Simulation summary

Calculations on a neutral silicon-on-carbon antisite defect in C1 Ge1 Si2 (#160) (28-atom cell) with PBEsol yield an average outward breathing displacement of the defect's nearest neighbours of 0.322 Å and a largest displacement of a host atom of 0.405 Å. Calculations on a neutral Bi vacancy in a sheet of BiSbSeTe2 (35-atom cell) with PBEsol (remark: doubtful) yield a WF of 4.28 eV. With PBE0@PBE, we obtain for the (010) surface of ordered In₀.₅Al₀.₅P₀.₅As₀.₅ (#6) (14.3 Å film) an EA of 3.78 eV. Calculations on V substituting for Si (site 2 of 2) in HfZrSi2O8 (Cm) (12.5% V) with HSE06 yield a calculated E_LUMO − E_HOMO of 3.398 eV, a net spin magnetic moment per cell of 1 Bohr magnetons and a largest local spin magnetic moment μ_spin of 0.980 Bohr magnetons. With rVV10, we obtain for ZrW₃Te₈ (zirconium tungsten telluride) (#6) an average nearest-neighbor distance around W (CN = 8) of 2.864 Å. Calculations on Ta₂O₅ (tantalum oxide) (#59) with PBEsol yield a calculated largest gap near EF of 2.161 eV and a calculated E_LUMO − E_HOMO of 2.161 eV. As measured, Ta2O5 (phase not stated) has a band gap of 4.2 eV (300 K). With PBE, we obtain for the (001) surface of IrSi (iridium silicide) (#198) (4.7 Å film) a VBM depth below vacuum of 4.77 eV. Calculations on Y2OTe2 (P-6m2) with HSE06@PBE yield a calculated Eg^dir of 1.602 eV. With vdW-DF, we obtain for the (100) surface of RuNiGeSi (P21) (14.0 Å film) a calculated band-gap energy of 0.00 eV. Calculations on substitutional zirconium on the niobium site in NbP (niobium phosphide) (#109) (1 in 18) with r2SCAN yield a lattice parameter a of 3.346 Å, a lattice constant c of 11.52 Å, a mean dopant-site bond length (CN = 6) of 2.598 Å and a relative variation of the volume per atom of 0.949 %. Calculations on the (112̄0) surface of ordered AlP₀.₅As₀.₅ (#160) (3.9 Å film) with r2SCAN+D4 (remark: doubtful: it includes the strain energy of another functional's geometry) yield a surface energy γ of 0.84 J/m2. With PBE, we obtain for the (010) surface of TiNbMo₂ intermetallic (#44) (6.6 Å film) a WF of 4.53 eV. Calculations on substitutional lead on the indium site in ordered In₀.₅Al₀.₅As₀.₅Sb₀.₅ (#156) (1 in 9) with r2SCAN+rVV10 (remark: doubtful: it includes the strain energy of another functional's geometry) yield a substitution energy E_sub of 1.20 eV. Calculations on a neutral phosphorus-on-rhodium antisite defect in Rh₂P (rhodium phosphide) (#225) (24-atom cell, Rh-rich) with PBE yield a ΔEf of 4.81 eV. Calculations on Cr1 Na4 O8 S1 (#38) with PBE (remark: doubtful: it includes the strain energy of another functional's geometry) yield an alloy formation enthalpy from the Cmcm parent compounds Na₂CrO₄ and Na₂SO₄ of 2.774 meV/atom. Calculations on the (112̄0) surface of NiAl intermetallic (#166) (8.2 Å film) with LDA yield a WF of 4.37 eV. Experimentally, NiAl (CsCl structure (B2), Pm-3m) has a work function of 4.81 eV ((110) face, photoemission low-energy cutoff). With PBEsol, we obtain for the (001) surface of MnTe₂ (manganese telluride) (#205) (6.3 Å film) a WF of 4.39 eV. Calculations on substitutional phosphorus on the silicon site (site 1 of 5) in ordered Ge₀.₃₇₅Si₀.₆₂₅ (#6) (1 in 20) with r2SCAN yield a lattice parameter a of 5.493 Å, a length of lattice vector b of 3.902 Å, a lattice constant c of 7.780 Å, a mean dopant-site bond length (CN = 4) of 2.363 Å and a relative variation of the volume per atom of -0.716 %. With WC, we obtain for a neutral F vacancy in GaF3 (R-3c) (32-atom cell, F-rich) (remark: doubtful: it includes the strain energy of another functional's geometry) a ΔEf of 5.35 eV. Calculations on a free-standing 2D crystal of ordered W₀.₅Mo₀.₅S₂ (#8) (1 layer) with HSE06@PBE yield an EA of 3.72 eV. With PET-OMat-S (machine-learned potential), we obtain for substitutional boron on the carbon site (next to 2 Cr, 3 Ti and 1 V) in Ti₄VCrC₄ (titanium vanadium chromium carbide) (#2) (1 in 12) a substitution energy E_sub of 0.61 eV. Calculations on P4 Sb2 Zn3 (#215) with RPBE yield a ΔHf of 0.16 eV/atom. With MACE-MPA-0 (machine-learned potential), we obtain for substitutional tin on the vanadium site in Hf₂TiVN₄ (hafnium titanium vanadium nitride) (#10) (1 in 4) a substitution energy E_sub of 4.77 eV. Calculations on the (101̄0) surface of 2H-SiC (5.4 Å film, hydrogen-capped) with RPBE yield a VBM depth below vacuum of 5.00 eV. With MACE-MPA-0 (machine-learned potential), we obtain for ordered Mg₀.₅Zn₀.₅SiO₃ (#15) a θD from the mean sound velocity of 608.0 K. With PBEsol, we obtain for substitutional strontium on the lanthanum site in A-type La₂O₃ (1 in 12) a net spin magnetic moment per cell of 1 Bohr magnetons and a largest local spin magnetic moment μ_spin of 0.071 Bohr magnetons. Calculations on the (111) surface of Co (#225) (16.0 Å film) with PBEsol yield a mean nearest-neighbour (NN) spacing of 2.419 Å, a z_max − z_min of the slab's atomic positions of 13.95 Å and a shortest interatomic distance of 2.401 Å. With HSE06@PBE, we obtain for chalcopyrite MgSnAs₂ a calculated band-gap energy of 0.96 eV. With PBE, we obtain for Fe substituting for Al (site 2 of 3) in In3Al3PAs5 (P3m1) (1 in 9) a lattice parameter a of 4.166 Å, a lattice constant c of 20.60 Å, a mean dopant-site bond length (CN = 4) of 2.455 Å and a relative variation of the volume per atom of -0.373 %. Calculations on B1 Ba1 Cu1 La1 O5 (#100) with PBEsol yield an electronic DOS in a window of about ±0.4 eV centered on the Fermi energy of 0.102 states/eV per atom. With MACE-MPA-0 (machine-learned potential), we obtain for ordered Cs₀.₅Rb₀.₅H (#166) a wavenumber of the lowest-lying optical phonon at the Brillouin zone centre (negative if imaginary) of 44.78 cm-1. With r2SCAN, we obtain for Al₂O₃ (aluminum oxide) (#160) a calculated band-gap energy of 4.74 eV. Measurements on Al2O3 (α (sapphire), R-3c) find a band gap of 8.8 eV.